{"formula": "H2AlCoO4", "sg": "Cm", "xc": "optPBE-vdW", "volume [Å³ per atom]": 8.3}
{"formula": "D03 Fe3Ga", "sg": "Fm-3m", "xc": "GGA-PBEsol", "volume [Å³ per atom]": 11.6, "experiment": "Fe3Ga (Pm-3m): volume = 12.45 Å³/atom (diffraction)"}
{"formula": "CdAs2", "sg": "I4122", "xc": "r²SCAN", "volume [Å³ per atom]": 25.4}
{"formula": "Cd2ZnSe3", "sg": "I-4m2", "case": "at 3 GPa", "xc": "Stillinger-Weber (force field)", "volume [Å³ per atom]": 24.7}
{"formula": "ordered Mg0.6Zn0.4O", "sg": "C2/m", "case": "-1.5% biaxial strain in the (010) plane", "xc": "GGA-PBEsol", "volume [Å³ per atom]": 9.3}
{"formula": "half-Heusler TiIrAs", "case": "+1% biaxial strain in the (001) plane", "xc": "vdW-DF-C09", "volume [Å³ per atom]": 17.3}
{"formula": "MgZn2O3", "sg": "I-4m2", "xc": "GGA-PBEsol", "volume [Å³ per atom]": 11.8}
{"formula": "chalcopyrite cadmium germanium phosphide", "sg": "I-42d", "xc": "r2SCAN-L", "volume [Å³ per atom]": 22.7, "experiment": "volume = 22.15 Å³/atom (diffraction)"}
{"formula": "Sn4PbSe5", "sg": "I4/m", "xc": "GGA-PBEsol", "volume [Å³ per atom]": 26.7}
{"formula": "MgCdZnTe3", "sg": "Cm", "xc": "r2SCAN+rVV10", "volume [Å³ per atom]": 32.0}
{"formula": "copper zinc tin sulfide", "sg": "P-42m", "xc": "r²SCAN", "volume [Å³ per atom]": 19.8, "experiment": "Cu2ZnSnS4 (I-4): volume = 20.02 Å³/atom (293 K, diffraction)"}
{"formula": "ordered Mg0.2Hg0.8Se0.4Te0.6", "sg": "R3m", "xc": "LDA", "volume [Å³ per atom]": 31.4}
{"formula": "In4Al2P3Sb3", "sg": "P3m1", "case": "+1.6% uniaxial strain along [11-20]", "xc": "mBEEF", "volume [Å³ per atom]": 28.6}
{"formula": "TiPd2", "sg": "I4/mmm", "case": "-2% uniaxial strain along [001]", "xc": "TPSS", "volume [Å³ per atom]": 15.1}
{"formula": "antiperovskite Mg3NAs", "sg": "Pm-3m", "xc": "HSE", "volume [Å³ per atom]": 14.8}
{"formula": "D022 niobium trialuminide", "case": "-0.8% biaxial strain in the (110) plane", "xc": "GGA-PBEsol", "volume [Å³ per atom]": 15.4}
{"formula": "FrCsAgScCl6", "sg": "F-43m", "xc": "r²SCAN", "volume [Å³ per atom]": 29.0}
{"formula": "Na2AgP", "sg": "Cmcm", "xc": "r²SCAN", "volume [Å³ per atom]": 21.5}
{"formula": "ordered HfPtZn0.5Hg0.5", "sg": "P-1", "xc": "MACE-MPA-0 (machine-learned potential)", "volume [Å³ per atom]": 18.1}
{"formula": "In2GaPBi2", "sg": "P3m1", "xc": "r²SCAN", "volume [Å³ per atom]": 31.9}
{"formula": "Hf2TaWC4", "sg": "Cmmm", "xc": "r²SCAN", "volume [Å³ per atom]": 11.5}
{"formula": "Mg2ScAu", "sg": "P4mm", "xc": "r²SCAN", "volume [Å³ per atom]": 20.5}
{"formula": "NaMnSe2", "sg": "I-4m2", "xc": "r²SCAN", "volume [Å³ per atom]": 23.7}
{"formula": "TlAu2Sb", "sg": "R-3m", "xc": "GGA-PBEsol", "volume [Å³ per atom]": 23.3}
{"formula": "HfSi2GeO8", "sg": "Cmm2", "case": "at 4.5 GPa", "xc": "PET-OMAD-S (machine-learned potential)", "volume [Å³ per atom]": 9.2}
{"formula": "InGaAlN3", "sg": "P3m1", "case": "-2% biaxial strain in the (11-20) plane", "xc": "r²SCAN", "volume [Å³ per atom]": 12.1}
{"formula": "CsCl-type ScRu", "xc": "r²SCAN", "volume [Å³ per atom]": 16.4, "experiment": "volume = 16.43 Å³/atom (diffraction)"}
{"formula": "ordered Cs1.5Rb1.5Au2I", "sg": "C2/m", "xc": "r2SCAN+D3(BJ)-ATM+SOC", "volume [Å³ per atom]": 47.1}
{"formula": "SrAuBi", "sg": "P63/mmc", "xc": "GGA-PBEsol", "volume [Å³ per atom]": 28.9, "experiment": "volume = 28.80 Å³/atom (diffraction)"}
{"formula": "In2GaP3", "sg": "P3m1", "case": "-1.5% biaxial strain in the (0001) plane", "xc": "GFN1-xTB (tight binding)", "volume [Å³ per atom]": 24.4}
{"formula": "ilmenite-type zinc metastannate", "xc": "rigid-ion Morse (force field)", "volume [Å³ per atom]": 11.2}
{"formula": "TiCuPt", "sg": "P63/mmc", "xc": "r²SCAN", "volume [Å³ per atom]": 14.6}